We ran PET-OMat-S (machine-learned potential) on CuNiO2 (space group C2/m) (remark: without LO-TO splitting) and found that its highest optical phonon frequency at Γ is 536 cm-1.
When Sc4Ga3Si5 (space group Cm) is calculated with r2SCAN (remark: without LO-TO splitting), the highest optical phonon frequency at Γ is 345 cm-1.
We ran r2SCAN on Li2NaInCl6 (space group R3) (-0.8% biaxial strain in the (10-10) plane) (remark: without LO-TO splitting) and found that its highest optical phonon frequency at Γ is 287 cm-1.
When CaCuGa2Ge (space group I4mm) is calculated with PBEsol (remark: without LO-TO splitting), the highest optical phonon frequency at Γ is 248 cm-1.
When Hg2ZnSeTe2 (space group Imm2) is calculated with PET-OMAD-S (machine-learned potential) (remark: without LO-TO splitting), the highest optical phonon frequency at Γ is 179 cm-1.
We ran LDA on LiAuF4 (space group I4/mcm) (remark: without LO-TO splitting) and found that its highest optical phonon frequency at Γ is 582 cm-1.
We ran PBEsol on CsCd4As3 (space group P4/mmm) (remark: without LO-TO splitting) and found that its highest optical phonon frequency at Γ is 182 cm-1.
When ordered In0.25Al0.75Sb (space group Cm) is calculated with AM05 (remark: without LO-TO splitting), the highest optical phonon frequency at Γ is 316 cm-1.
We ran r2SCAN on RbTlPb2Cl6 (space group R3) (remark: without LO-TO splitting) and found that its highest optical phonon frequency at Γ is 240 cm-1.
We ran LDA on NaLi3Se2 (space group P-4m2) (remark: without LO-TO splitting) and found that its highest optical phonon frequency at Γ is 414 cm-1.
When SbBiTeSe2 (space group Cm) is calculated with LDA (remark: without LO-TO splitting), the highest optical phonon frequency at Γ is 180 cm-1. As measured, SbBiTeSe2 (alloy, R-3m) has a highest zone-centre phonon of 186.6 cm⁻¹ (5 K, Raman).
We ran LDA on YTlGeCl6 (space group P312) (remark: without LO-TO splitting) and found that its highest optical phonon frequency at Γ is 266 cm-1.
We ran HISS on ordered Cd0.5Hg0.5S (space group R3m) (remark: without LO-TO splitting) and found that its highest optical phonon frequency at Γ is 307 cm-1.
We ran r2SCAN on Ni3PdGa8 (space group Pm-3m) (remark: without LO-TO splitting) and found that its highest optical phonon frequency at Γ is 237 cm-1.
When SnSbSe3 (space group R-3) is calculated with rVV10 (remark: without LO-TO splitting), the highest optical phonon frequency at Γ is 214 cm-1.
We ran PET-OMat-S (machine-learned potential) on LaPdGe2Sn (space group I4mm) (remark: without LO-TO splitting) and found that its highest optical phonon frequency at Γ is 205 cm-1.
When V3W5 (space group Im-3m) (+1.5% biaxial strain in the (110) plane, other dimensions held) is calculated with PET-OMat-S (machine-learned potential) (remark: without LO-TO splitting), the highest optical phonon frequency at Γ is 278 cm-1.
We ran r2SCAN+D3(BJ) on ordered WS1.5Te0.5 (space group Pm) (remark: without LO-TO splitting) and found that its highest optical phonon frequency at Γ is 418 cm-1.
We ran PBEsol on HgBeC4N4S4 (space group I-4) (remark: without LO-TO splitting) and found that its highest optical phonon frequency at Γ is 2192 cm-1.
We ran HSE06 on Zr2Fe2Al (space group Immm) (under uniaxial strain of -1.5% in the [100] direction) (remark: without LO-TO splitting) and found that its highest optical phonon frequency at Γ is 337 cm-1.
When BaMgAsH (space group P4/nmm) is calculated with LDA (remark: without LO-TO splitting), the highest optical phonon frequency at Γ is 837 cm-1.
When BeZn3Te4 (space group P-4m2) (+2.4% (100) biaxial strain, out-of-plane dimension fixed) is calculated with r2SCAN (remark: without LO-TO splitting), the highest optical phonon frequency at Γ is 435 cm-1.
When KAlC2O6 (space group R-3) is calculated with vdW-DF2 (remark: without LO-TO splitting), the highest optical phonon frequency at Γ is 1338 cm-1.
We ran PBEsol on PbZn3Se3Te (space group P3m1) (remark: without LO-TO splitting) and found that its highest optical phonon frequency at Γ is 212 cm-1.
We ran MACE-MPA-0+D3(BJ) (machine-learned potential) on laitakarite (Bi4Se3) ([1-100] axis strained by -4.5%, remaining dimensions unchanged) (remark: without LO-TO splitting) and found that its highest optical phonon frequency at Γ is 166 cm-1.
When ZrSSe (space group Pnma) is calculated with PBEsol (remark: without LO-TO splitting), the highest optical phonon frequency at Γ is 303 cm-1.
We ran PBEsol on tetragonal SrHfO3 (space group I4/mcm) (+1.5% biaxial strain in the (110) plane, other dimensions held) (remark: without LO-TO splitting) and found that its highest optical phonon frequency at Γ is 786 cm-1.
When ordered Ir3Si0.5Ge0.5 (space group I-42m) (under uniaxial strain of +2.25% in the [001] direction) is calculated with HSE06 (remark: without LO-TO splitting), the highest optical phonon frequency at Γ is 388 cm-1.
We ran rigid-ion Morse (force field) on TiSiO4 (space group F-43m) (remark: without LO-TO splitting) and found that its highest optical phonon frequency at Γ is 1057 cm-1.
When ordered BCl1.5I1.5 (space group Pm) is calculated with HSE06+D3 (remark: without LO-TO splitting), the highest optical phonon frequency at Γ is 946 cm-1.
When Mg4ZnS2Se3 (space group Imm2) is calculated with r2SCAN (remark: without LO-TO splitting), the highest optical phonon frequency at Γ is 369 cm-1.
We ran r2SCAN on CdZnHg2STe3 (space group Amm2) (-0.8% (001) biaxial strain) (remark: without LO-TO splitting) and found that its highest optical phonon frequency at Γ is 231 cm-1.